Computed values

r2SCAN+U gives Na2NiTiO4 [Pbcm] a largest atomic moment of 1.68 μB, a magnetisation of 0.00 T and a lead of parallel spins over the best other order of -2 meV per magnetic atom.
HSE06 hybrid DFT predicts that CaMg2P2 [#164] has a calculated least direct gap of 3.19 eV, a density of 2.32 g/cm³ and an energy above competing phases of -108 meV/atom.
PBE0 gives Ca3ZrTi2Si3O15 [#15] a static permittivity of 27.5.
r2SCAN meta-GGA predicts that CaNd6Sc7Te14 [#148] has a volume of 28.7 Å³ per atom.
r2SCAN meta-GGA gives PtZn4 [#87] a shear modulus of 54 GPa and a Young's modulus of 144 GPa.
r2SCAN+rVV10 predicts that Si2OS3 [#13] has a calculated band gap of 3.91 eV.
HSE06 hybrid DFT gives LiAgSb2Se4 [P21/m] a calculated band gap of 1.62 eV.
Boltzmann equation in r2SCAN gives vacancy-ordered double perovskite cesium hexachlorostannate(IV) [#225] (temperature: 300) a mean width of the phonons, as a share of their frequency, at 300 K by the Boltzmann equation in r2SCAN of 8.40 %.
r2SCAN with the coupling to phonons gives Ti5ON4 [R-3m] (spin-orbit: if heavy) a Sommerfeld coefficient γ in r2SCAN, with any correction for spin-orbit coupling of 26.19 mJ/(mol K²).
HSE06 hybrid DFT gives Ca4CoHf6Ti5O27F [#1] a calculated least direct gap of 4.46 eV and a calculated band gap with spin-orbit coupling of 4.41 eV.
Boltzmann equation in r2SCAN+U predicts that NiSiO3 [R-3] (temperature: 300, grain: 20) has a mean width of the phonons, as a share of their frequency, at 300 K by the Boltzmann equation in r2SCAN+U of 0.91 % and a share of the lattice thermal conductivity that is tunnelling between modes at 300 K by the Boltzmann equation in r2SCAN+U of 1.76 %.
r2SCAN meta-GGA predicts that Mg2Al3Si5 [#6] has a ratio of the second-greatest to the greatest of the three principal plasma energies of 0.69, a share of sunlight that a flat surface absorbs of 50 %, a transmittance of daylight through a film 10 nm thick of 18 %, a plasmonic quality −ε1/ε2 at 250 nm of 1.28, a reflectance at 250 nm of 71 % and a contrast of the reflectance between polarisations at 250 nm of 3 points.
HSE06 hybrid DFT gives Sm6ReO12 [#14] (remark: 4f levels left out) a calculated least direct gap of 2.16 eV.
HSE06, on the structure from r2SCAN+rVV10 gives rhombohedral germanium monoselenide [#160] an electronic permittivity in HSE06 of 21.94.
r2SCAN meta-GGA gives an Ag3In8Ga(001) slab [#139] a surface energy of 0.63 J/m².
perturbation theory (r2SCAN) predicts that AgGaTe2 [Pna21] (temperature: 900, bands: hse06, carriers: electrons, doping: 19) has an electronic permittivity, as AMSET was given it of 9.4.
r2SCAN meta-GGA predicts that a CaNiC(001) slab [#131] has a surface energy of 1.37 J/m².
r2SCAN meta-GGA predicts that Na3Mg6Sc(PO4)6 [#167] has an energy of formation of -2.78 eV per atom.
r2SCAN meta-GGA gives a Zr2CH2(0001) slab [#164] a surface energy of 1.16 J/m².
evGW0 gives ordered CaSn0.5Ge0.5Te2 [#8] a calculated band gap of 0.97 eV.
HSE06 hybrid DFT gives Be2SiO4 [I-4] a calculated band gap of 8.09 eV. Measurements on Be2SiO4 (R-3) find a band gap of 8.5 eV (single crystal, 300 K, estimate from VUV reflection and luminescence excitation spectra).
r2SCAN meta-GGA predicts that V6Pd2Au7N3 [P-3m1] has a density of 13.06 g/cm³, a cohesive energy of 4.68 eV/atom and a states at Fermi level of 0.476 per eV per atom.
r2SCAN meta-GGA predicts that the (100) surface of Sm11Rh4Hg9 [Cmmm] has a surface energy of 1.06 J/m².
r2SCAN meta-GGA gives Ca2ScO3 [#71] a London penetration depth without defects in r2SCAN, with any correction for spin-orbit coupling of 54 nm, a coherence length without defects in r2SCAN, with any correction for spin-orbit coupling of 2692 nm, a product of λ and the phonons' mean square energy in r2SCAN, with any correction for spin-orbit coupling of 515 meV² and a logarithmic mean energy of the phonons that couple in r2SCAN, with any correction for spin-orbit coupling of 35.4 meV.